Simulation summary

| Formula | Space group | Case | Method | Remark | Result | experiment |
|---|---|---|---|---|---|---|
| hexagonal copper hydride (CuH) | P63mc | Pb atom occupying a Cu lattice site, sublattice concentration 1/18 | DFT-PBEsol | - | length of lattice vector a 2.802 Å; length of lattice vector c 4.859 Å; average bond length at the dopant site (4 nearest neighbors) 2.356 Å; ΔV/V (per-atom volumes) 5.960 % | - |
| orthorhombic SrCaPb | Pnma | In atom occupying a Pb lattice site, sublattice concentration 1/8 | DFT-HSE06 | doubtful: the moment doesn't fit the electron count, so bands are partly filled on this k-mesh | theoretical highest occupied to lowest unoccupied eigenvalue gap 0.000 eV; net μ_spin per cell 0.750 μB; largest single-site spin moment (m_max) 0.191 μB | - |
| trigonal KFeMo2O8 | P-3 | neutral Fe-on-Mo antisite, supercell size: 36 atoms | DFT-PBEsol | - | net μ_spin per cell 17 μB; largest single-site spin moment (m_max) 3.749 μB | - |
| SrSnO3 | P21/m | P substituting for O (site 2 of 3), 1 in 18 | DFT-HSE06 | - | theoretical width of the largest electronic gap close to EF 1.713 eV; theoretical highest occupied to lowest unoccupied eigenvalue gap 1.713 eV; net μ_spin per cell 1 μB; largest single-site spin moment (m_max) 0.504 μB | undoped SrSnO3 (Pnma): optical gap = 4.1 eV (roughly, an indirect gap, at an unstated temperature) |
| triclinic KMgH9C2O10 | P-1 | neutral Li interstitial, supercell size: 46 atoms | DFT-HSE06 | - | theoretical width of the largest electronic gap close to EF 3.518 eV; theoretical highest occupied to lowest unoccupied eigenvalue gap 2.403 eV; net μ_spin per cell 1 μB; largest single-site spin moment (m_max) 0.268 μB | - |
| rock-salt titanium monoxide | - | - | PBEsol+DMFT | - | largest screened d-shell local moment in the paramagnetic phase 0.288 μB; largest unscreened (instantaneous) d-shell local moment 1.551 μB; quasiparticle mass enhancement 1/Z 1.495 | - |
| chalcopyrite copper indium telluride | - | - | DFT-HSE06 | - | theoretical band gap 1.03 eV | band gap = 0.95 eV |
| CuGa2Te4 | I-42m | (101) surface, 5.2 Å film | DFT-HSE06 | - | theoretical band gap 0.00 eV | - |
| monoclinic HfZr2TaS8 | C2/m | Bi atom occupying a S lattice site (site 3 of 4), sublattice concentration 1/16 | rVV10 | - | D(E) averaged from about 0.4 eV below to about 0.4 eV above EF 0.407 states/eV per atom | - |
| trigonal Ti2SnPtS8 | P3m1 | neutral Sn-on-S antisite (site 5 of 8), supercell size: 36 atoms | SOGGA11-X | doubtful | net μ_spin per cell 0.500 μB; largest single-site spin moment (m_max) 0.152 μB | - |
| hexagonal Zr5Sb3 | P63/mcm | neutral Sb-on-Zr antisite (8-fold site), 48-atom simulation cell, Sb-rich chemical potentials | SCAN+rVV10 | doubtful: it includes the strain energy of another functional's geometry | formation energy 1.22 eV | - |
| orthorhombic Ga7As6Sb | Imm2 | neutral As-on-Ga antisite (site 1 of 4), supercell size: 28 atoms | DFT-HSE06 | - | theoretical width of the largest electronic gap close to EF 0.403 eV; theoretical highest occupied to lowest unoccupied eigenvalue gap 0.403 eV | - |
| Mg8Ag2In | Imm2 | Cd substituting for In, 1 in 4 | DFT (LDA) | - | D(E) averaged from about 0.4 eV below to about 0.4 eV above EF 0.303 states/eV per atom | - |
| orthorhombic nickel germanide | - | - | DFT-PBEsol | - | cell volume per atom 13.1 A^3/atom | volume = 13.40 Å³/atom (diffraction) |
| monoclinic potassium tetrafluoropalladate(II) (K2PdF4) | C2/m | - | DFT (LDA) | doubtful: it relaxed to a cell whose proportions differ from the given one's by over 8% | cell volume per atom 15.7 A^3/atom | - |
| In2Ga2AsSb3 | P3m1 | - | DFT-r2SCAN | - | length of lattice vector a 4.398 Å; length of lattice vector c 14.56 Å; density ρ 5.510 g/cm³; mean distance to the closest neighbouring atom 2.681 Å; minimum atomic pair distance r_min 2.631 Å | - |
| rhombohedral Li2Cd2PSb | R3m | neutral Li-on-Cd antisite (next to 6 Li, 3 P and 1 Sb), 24-atom supercell, elemental reference states | PET-OMat-S (machine-learned potential) | - | formation energy -0.65 eV | - |
| SrCaH2B5O10Cl | P1 | Si substituting for B (site 5 of 5), 1 in 10 | SCAN0 | doubtful: a hybrid seldom loses a moment, so this one has probably kept a false state from its start | theoretical width of the largest electronic gap close to EF 5.247 eV; theoretical highest occupied to lowest unoccupied eigenvalue gap 0.000 eV; net μ_spin per cell 0.000 μB; largest single-site spin moment (m_max) 0.000 μB | - |
| tetragonal LaTiAlGe2 | I-4m2 | Mo atom occupying a Ti lattice site, sublattice concentration 1/5 | DFT-PBEsol | - | D(E) averaged from about 0.4 eV below to about 0.4 eV above EF 0.742 states/eV per atom | - |
| orthorhombic ScTeSe (010) | Cmcm | slab thickness = 14.5 Å | r²SCAN+rVV10 | - | D(E) averaged from about 0.2 eV below to about 0.2 eV above EF 0.783 states/eV per atom | - |
| monoclinic NaSc7C6 | P21 | distant pair | DFT (LDA) | doubtful: it includes the strain energy of another functional's geometry | energy of the pair relative to the two isolated defects 0.558 eV | - |
| rhombohedral TaSe2H | R3m | 2D form, 1L | HSE06+D3 | - | energy of cleavage 0.32 J m-2 | - |
| hexagonal Nb4NiInC2 | P-6m2 | - | DFT-r2SCAN | - | length of lattice vector a 3.142 Å; length of lattice vector c 13.62 Å; density ρ 8.114 g/cm³; mean distance to the closest neighbouring atom 2.352 Å; minimum atomic pair distance r_min 2.189 Å | - |
| NiAg2Ir4 | Cm | - | BLYP | doubtful: it includes the strain energy of another functional's geometry | formation enthalpy 0.42 eV atom⁻¹ | - |
| rock-salt GaTe | Fm-3m | Se substituting for Te, 1 in 16 | DFT-r2SCAN | - | ΔE_sub -0.22 eV | - |
| trigonal Li2UN2 | P-3m1 | C atom occupying a N lattice site, sublattice concentration 1/18 | PBEsol+D4 | doubtful: it includes the strain energy of another functional's geometry | ΔE_sub 2.47 eV | - |
| monoclinic BaSr2Zn3O6 | C2 | - | DFT-r2SCAN | doubtful | direction-averaged hole mass mh (harmonic mean) 2.431 mₑ | - |
| trigonal MoSi7C8 | P3m1 | - | DFT (LDA) | - | D(E) averaged from about 0.4 eV below to about 0.4 eV above EF 0.118 states/eV per atom | - |
| trigonal Zr3S4Se2 | P-3m1 | vanadium atom occupying a Zr lattice site (next to 6 S), 16.7% V doping | DFT (LDA) | - | net μ_spin per cell 1.019 μB; largest single-site spin moment (m_max) 1.289 μB | - |
| tetragonal CaMgPH | P4/nmm | - | DFT-HSE06 | - | length of lattice vector a 4.074 Å; length of lattice vector c 8.419 Å; density ρ 2.290 g/cm³; mean distance to the closest neighbouring atom 2.450 Å; mean bond length at the Ca site for 4-fold coordination 2.340 Å | - |
| rhombohedral YGa3 (0001) | R-3m | slab thickness = 9.2 Å | DFT-PBEsol | - | theoretical band gap 0.00 eV | - |
| rhombohedral HfWTi3C5 | R3m | neutral Ti-on-Hf antisite, 40-atom supercell, elemental reference states | r²SCAN+SOC | doubtful: it includes the strain energy of another functional's geometry | formation energy -0.02 eV | - |